{"compound": "CdK4P2", "space_group": "R-3m", "method": "DFT-r2SCAN", "enthalpy of formation [eV per atom]": -0.48}
{"compound": "LiCl", "space_group": "F-43m", "method": "r2SCAN+rVV10", "enthalpy of formation [eV per atom]": -2.10, "observed": "LiCl (Fm-3m): formation enthalpy -408.5 kJ/mol, or -2.117 eV/atom (compiled standard enthalpy)"}
{"compound": "Mn2FeCo", "space_group": "P4/nmm", "method": "DFT-r2SCAN", "enthalpy of formation [eV per atom]": -0.09}
{"compound": "BTe2O4F3", "space_group": "Pc", "method": "HSE06+D3", "enthalpy of formation [eV per atom]": -1.80}